CuSbF6 (space group P-3m1, No. 164); r²SCAN (remark: doubtful: it includes the strain energy of another functional's geometry); heat of formation: -2.1 eV per atom
ordered CdS0.5Se0.5 (space group P3m1, No. 156); r²SCAN; heat of formation: -0.8 eV per atom
Hf3PtS4Te4 (space group R3m, No. 160); BEEF-vdW (remark: doubtful: it includes the strain energy of another functional's geometry); heat of formation: -1.0 eV per atom
HfZrN2 (space group P-6m2), started as P3m1; vdW-DF2 (remark: doubtful: it includes the strain energy of another functional's geometry); heat of formation: -1.8 eV per atom
SrTaO2 (space group C2/m, No. 12); RPA@r2SCAN; heat of formation: -2.0 eV per atom
Ag4Sn2BiSb (space group F222); GGA-PBEsol (remark: doubtful: the cell's symmetry or starting geometry may have kept it from a lower structure); heat of formation: 0.2 eV per atom
CsCl-type LaSb (space group Pm-3m); LDA (remark: doubtful: it includes the strain energy of another functional's geometry); heat of formation: -1.0 eV per atom; vs expt.: LaSb (Fm-3m): formation enthalpy -261.1 kJ/mol, or -1.353 eV/atom (300 K, direct-reaction isoperibol calorimetry)
Mg2FePN4 (space group Fmm2, No. 42); GGA-PBEsol; heat of formation: -0.6 eV per atom
Ge7S6Se (space group R-3, No. 148); r²SCAN; heat of formation: -0.1 eV per atom
Mo2CoGe (space group F-43m, No. 216); SevenNet-0 (machine-learned potential); heat of formation: -0.1 eV per atom
MgZr3Ir2NiIn2 (space group Amm2, No. 38); r²SCAN; heat of formation: -0.6 eV per atom
Ti3Co2Si3 (space group Cmcm, No. 63); r²SCAN; heat of formation: -0.8 eV per atom
CIN (space group R3m, No. 160); LDA (remark: doubtful: it includes the strain energy of another functional's geometry); heat of formation: 0.4 eV per atom; vs expt.: formation enthalpy 38.3 kcal/mol, or 0.554 eV/atom (298 K, alkaline hydrolysis calorimetry)
CdTiO3 (space group Pna21); LDA (remark: doubtful: it includes the strain energy of another functional's geometry); heat of formation: -2.5 eV per atom; vs expt.: CdTiO3 (phase not stated): formation enthalpy -1231.8 kJ/mol (298 K)
Ge8H26Al2N4 (space group P-1, No. 2); mBEEF (remark: doubtful: it includes the strain energy of another functional's geometry); heat of formation: -0.1 eV per atom
ordered KTa0.75Nb0.25O3 (space group Im-3m, No. 229); GGA-PBEsol; heat of formation: -2.7 eV per atom
GaBr2I (space group C2/m, No. 12); r²SCAN (remark: doubtful: it includes the strain energy of another functional's geometry); heat of formation: -0.9 eV per atom
Li3CrO8 (space group I-42m, No. 121); r²SCAN; heat of formation: -1.2 eV per atom
Zr2Ti2Ag (space group Cmmm, No. 65); r2SCAN+SOC (remark: doubtful: it includes the strain energy of another functional's geometry); heat of formation: 0.0 eV per atom
Sr2TiPtO6 (space group P4/mcc, No. 124); GGA-PBEsol; heat of formation: -2.4 eV per atom
La2Li3AlSn4 (space group P-4m2, No. 115); PET-OMat-S (machine-learned potential); heat of formation: -0.6 eV per atom
CoZn2Ge (space group P6_3/mmc, No. 194); rMS-RPBEl (remark: doubtful: it includes the strain energy of another functional's geometry); heat of formation: -0.1 eV per atom
CFN (space group I4mm, No. 107); SevenNet-0+D3(BJ) (machine-learned potential); heat of formation: -0.2 eV per atom
CaOsF6 (space group R-3m); GGA-PBEsol; heat of formation: -2.4 eV per atom
Mg3Pd4Sn2 (space group P-3m1, No. 164); GGA-PBEsol; heat of formation: -0.6 eV per atom
C10H8N2Te2 (space group P2_1/c, No. 14); r2SCAN+D3(BJ) (remark: doubtful: it includes the strain energy of another functional's geometry); heat of formation: 0.1 eV per atom
C22H12Te4 (space group P-1, No. 2); HSE06+D3(BJ) (remark: doubtful: it includes the strain energy of another functional's geometry); heat of formation: 0.2 eV per atom
Ti5Ir6Al (space group Immm, No. 71); r²SCAN; heat of formation: -1.0 eV per atom
Ti2Nb3Ru5 (space group P4/mmm, No. 123); rVV10 (remark: doubtful: it includes the strain energy of another functional's geometry); heat of formation: -0.4 eV per atom
Hf3CoNi2Si3 (space group P3m1, No. 156); WC (remark: doubtful: it includes the strain energy of another functional's geometry); heat of formation: -0.5 eV per atom
VMn4Mo5 (space group P4/mmm, No. 123); PET-OMat-S (machine-learned potential); heat of formation: 0.1 eV per atom
Ga3In3As4Sb2 (space group P3m1, No. 156); LDA (remark: doubtful: it includes the strain energy of another functional's geometry); heat of formation: -0.1 eV per atom